Computed values

formula, symmetry, case, functional, remark, result, expt.
La₂Ni₂GeSi, #187, -, SG4, -, mean density of states in a window of roughly ±0.2 eV centred on EF 0.965 states/eV per atom, -
Zr3TiO, Pm-3m, -, DFT (r2SCAN), -, minimum optical phonon frequency ω_min at the Γ point (imaginary modes negative) 160.1 cm⁻¹, -
Rb₂LiScCl₆, #225, -, DFT (r2SCAN), -, volume 26 Å³ per atom, -
FrAu₃S₂, #164, -, DFT (r2SCAN), -, direction-averaged hole mass mh (harmonic mean) 0.655 m_0, -
Ba₂SrCa₇Zn₂, #107, lattice fixed to that of Ba₂SrCa₇Mg₂, DFT (r2SCAN), without LO-TO splitting, maximum zone-center phonon frequency (no LO-TO splitting) 173 cm⁻¹, -
Ga3AlAsP3, Pmm2, -, DFT (PBEsol), -, ΔEf -0.4 eV atom⁻¹, -
CsCdAs, #12, -, PET-MAD-S 1.6 (machine-learned potential), doubtful: it relaxed to a cell whose proportions differ from the given one's by over 8%, volume 38 Å³ per atom, -
In₃Al₂P₄Sb, #160, (0001)-plane biaxial strain: +1.5%, DFT (PBEsol), -, volume 25 Å³ per atom, -
V₄Pt, #166, -, AM05, -, ΔEf -0.3 eV atom⁻¹, -
Ta2GaB, R3m, -, DFT (r2SCAN), -, minimum optical phonon frequency ω_min at the Γ point (imaginary modes negative) 108.9 cm⁻¹, -
Sr₂Ag, #139, lattice fixed to that of Ba₂Ag, DFT (r2SCAN), -, bulk resistivity at room temperature 30 μΩ·cm, -
BaMgPH, #156, -, optB88-vdW, -, direction-averaged hole mass mh (harmonic mean) 0.588 m_0, -
Pb₂O₃, #14, under 8 GPa pressure, r²SCAN+SOC, -, calculated direct band gap 1.518 eV, -
TaPt₂, #139, -, rev-vdW-DF2, -, single-crystal elastic constant C13 181.7 GPa; single-crystal elastic constant C33 475.6 GPa; single-crystal elastic constant C44 97.46 GPa; polycrystalline Poisson's ratio ν (Hill average) 0.371, -
Mg₃ZnCd, #8, -, SCAN, -, mean density of states in a window of roughly ±0.4 eV centred on EF 0.307 states/eV per atom, -
SrCaF₄, #141, -, DFT (r2SCAN), -, static k value 7, -
Rb₂ZrClI₃Br₂, #8, uniaxial [001] strain of +3%, r²SCAN+D3(BJ), -, calculated E_gap 2.3 eV, -
Co₂RuSi₂, #139, -, optB88-vdW, doubtful: it includes the strain energy of another functional's geometry, ΔEf -0.1 eV atom⁻¹, -
ZrGeO₄, #65, (001)-plane biaxial strain: +3%, GAM, without LO-TO splitting, maximum zone-center phonon frequency (no LO-TO splitting) 692 cm⁻¹, "unstrained ZrGeO4 (I41/a): highest zone-centre phonon 802 cm⁻¹ (powder, Raman spectroscopy)"
Cs₂K₂OI₂, #139, -, HLE16, -, mean electronic dielectric constant ε∞ 2.399; polarization-averaged long-wavelength refractive index 1.549, -
Ba₂MgCd₃Ge₄, #21, -, PET-OMat-S (machine-learned potential), -, Voigt–Reuss–Hill shear modulus 25.66 GPa; E_VRH 63.62 GPa; Γ-point frequency of the computational cell's topmost phonon branch 219.9 cm⁻¹; mixing enthalpy with respect to I4/mmm BaMg₂Ge₂ and I4/mmm BaCd₂Ge₂ -2.928 meV per atom; polycrystalline Poisson's ratio ν (Hill average) 0.240; polycrystalline P-wave velocity 3.543 km s⁻¹, -
GaAl₄As₅, #119, -, HLE16, -, direction-averaged hole mass mh (harmonic mean) 0.257 m_0, -
HfSe2, R-3m, +3% biaxial strain in the (0001) plane, SCAN+rVV10, -, volume 27 Å³ per atom, -
BeZnSeTe, #156, -, DFT (LDA), -, direction-averaged hole mass mh (harmonic mean) 0.322 m_0, -
hexagonal InGaO₃, #194, -, hybrid DFT (HSE06), -, minimum optical phonon frequency ω_min at the Γ point (imaginary modes negative) 86.84 cm⁻¹, -
B₄N₂PAs, #160, -, DFT (LDA), doubtful: it includes the strain energy of another functional's geometry, ΔEf -0.3 eV atom⁻¹, -
SnBrI₃, #4, -, HSE06+D3(BJ), without LO-TO splitting, maximum zone-center phonon frequency (no LO-TO splitting) 262 cm⁻¹, -
TiCoCu, #63, -, DFT (r2SCAN), -, ΔEf -0.2 eV atom⁻¹, -
ZnIr2Se4, Fd-3m, -, DFT (r2SCAN), -, ΔEf -0.5 eV atom⁻¹, -
ScGa₂, #191, -, hybrid DFT (HSE06), doubtful: it includes the strain energy of another functional's geometry, ΔEf -0.6 eV atom⁻¹, -
RbCsSc₂S₄, #187, -, hybrid DFT (HSE06), -, calculated E_gap 2.7 eV, -
Ba₃MoO₆, #12, -, AK13, -, calculated E_gap 2.6 eV, -